Computed values

Compound	Symmetry	Functional	Result	experiment
rock-salt GeTh	-	DFT (r2SCAN)	volume per atom 28.3 Å³/atom	volume 27.63 Å³/atom (diffraction)
Mn2Pu	R-3m, no. 166	DFT (r2SCAN)	interband contribution to ε2 at 0.5 eV 68; interband contribution to ε2 at 0.75 eV 62; interband contribution to ε2 at 1 eV 49; interband contribution to ε2 at 1.25 eV 44; interband contribution to ε2 at 1.5 eV 36; interband contribution to ε2 at 2 eV 25	-